Computed values

Within PBEsol, MnP-type NiSi in Pnma (ε_[001] = +1%, uniaxial) is found to have an electronic DOS in a window of about ±0.2 eV centered on the Fermi energy of 0.301 states/eV per atom.
Within r2SCAN, Mn<sub>4</sub>GaAlB<sub>4</sub> in C2/m (under biaxial strain of +1.5% in the (010) plane) is found to have an electronic DOS in a window of about ±0.2 eV centered on the Fermi energy of 0.562 states/eV per atom, a DOS spin polarization near E<sub>F</sub> of -44.40 % and a largest local spin magnetic moment μ<sub>spin</sub> of 2.489 μ_B.
PtCuAsS<sub>2</sub> in Cmc2<sub>1</sub> was studied in PBEsol (remark: doubtful), where its electronic DOS in a window of about ±0.2 eV centered on the Fermi energy equals 0.097 states/eV per atom.
Within PBEsol, IrCuAl<sub>2</sub> in P6<sub>3</sub>mc (ε_[1-100] = +2.4%, uniaxial) is found to have an electronic DOS in a window of about ±0.2 eV centered on the Fermi energy of 0.418 states/eV per atom, a strain energy E<sub>s</sub> of 5.221 meV atom⁻¹ and a uniaxial stress (tension positive) of 4.690 GPa.
Ge<sub>2</sub>Ga<sub>2</sub>Te<sub>5</sub> in R3m was studied in r2SCAN+rVV10, where its electronic DOS in a window of about ±0.2 eV centered on the Fermi energy equals 0.263 states/eV per atom.
Within PBE, AgSnAs in P4<sub>2</sub>/mmc is found to have an electronic DOS in a window of about ±0.2 eV centered on the Fermi energy of 0.309 states/eV per atom.
WMoN<sub>2</sub>I<sub>2</sub> in P-6m2 was studied in PBE+D3(BJ), where its electronic DOS in a window of about ±0.2 eV centered on the Fermi energy equals 0.426 states/eV per atom.
A nanosheet of TiSSe was studied in PBE, where its electronic DOS in a window of about ±0.2 eV centered on the Fermi energy equals 0.192 states/eV per atom.
Within PBEsol, BiAlPAs in P3m1 is found to have an electronic DOS in a window of about ±0.2 eV centered on the Fermi energy of 0.152 states/eV per atom and a mean Fermi velocity ⟨v<sub>F</sub>⟩ of 4.608 10⁵ m/s.
Within PBE, La<sub>3</sub>InB in Pm-3m is found to have an electronic DOS in a window of about ±0.2 eV centered on the Fermi energy of 1.024 states/eV per atom, a G<sub>VRH</sub> of 23.14 GPa, a Hill-averaged Young's modulus of 59.28 GPa, an elastic stiffness coefficient c<sub>11</sub> of 74.04 GPa, an elastic stiffness coefficient c<sub>12</sub> of 30.53 GPa and an elastic stiffness coefficient c<sub>44</sub> of 24.12 GPa.
Within rSCAN, D022 Mn<sub>3</sub>Ga in I4/mmm is found to have an electronic DOS in a window of about ±0.2 eV centered on the Fermi energy of 0.552 states/eV per atom, a mean Fermi velocity ⟨v<sub>F</sub>⟩ of 3.515 10⁵ m/s, a DOS spin polarization near E<sub>F</sub> of -59.54 % and a largest local spin magnetic moment μ<sub>spin</sub> of 3.363 μ_B. Experimentally, it has an ordered moment of 2 μB (powder, for Mn, neutron diffraction).
CsLaSi<sub>4</sub> in Pmmm (fixed RbLaSi<sub>4</sub> cell) was studied in PBEsol, where its electronic DOS in a window of about ±0.2 eV centered on the Fermi energy equals 0.329 states/eV per atom.
Within PBE, Mo<sub>2</sub>CoS<sub>4</sub> in C2/m ((010) in-plane biaxial strain of -2.25%, no out-of-plane cell relaxation) is found to have an electronic DOS in a window of about ±0.2 eV centered on the Fermi energy of 0.526 states/eV per atom, a strain energy E<sub>s</sub> of 15.99 meV atom⁻¹ and a mean biaxial stress (tension positive) of -7.557 GPa.
Within PBEsol, Cr3VSi4 in R3 is found to have an electronic DOS in a window of about ±0.2 eV centered on the Fermi energy of 0.911 states/eV per atom.
Within PBE, CoNi3Si4 in Pm (at 12 GPa) is found to have an electronic DOS in a window of about ±0.2 eV centered on the Fermi energy of 0.283 states/eV per atom.
L10 PtZn in P4/mmm (at 6 GPa) was studied in MS2, where its electronic DOS in a window of about ±0.2 eV centered on the Fermi energy equals 0.216 states/eV per atom and its mean Fermi velocity ⟨v<sub>F</sub>⟩ equals 11.68 10⁵ m/s.